Computed values

We ran r2SCAN+U on tetragonal BeWO4 (I41/amd) (temperature: 300, grain: 20) and found that its lattice thermal conductivity along c at 300 K by the Boltzmann equation in r2SCAN+U is 20.18 W/(m K).

We ran r2SCAN+U+rVV10 on delafossite CuCoO2 (R-3m) (temperature: 300) and found that its lattice thermal conductivity along c at 300 K by the Boltzmann equation in r2SCAN+U is 123.74 W/(m K).

We ran r2SCAN+U on scheelite-type BaWO4 (temperature: 300) and found that its lattice thermal conductivity along c at 300 K by the Boltzmann equation in r2SCAN+U is 2.33 W/(m K). As measured, it has a thermal conductivity of 2.256 W/(m K) (single crystal, along c, 323.15 K, laser flash diffusivity with measured specific heat and density).

When orthorhombic BaCu2O4 (Fmmm) (temperature: 300) is calculated with r2SCAN+U, the lattice thermal conductivity along c at 300 K by the Boltzmann equation in r2SCAN+U is 30.51 W/(m K).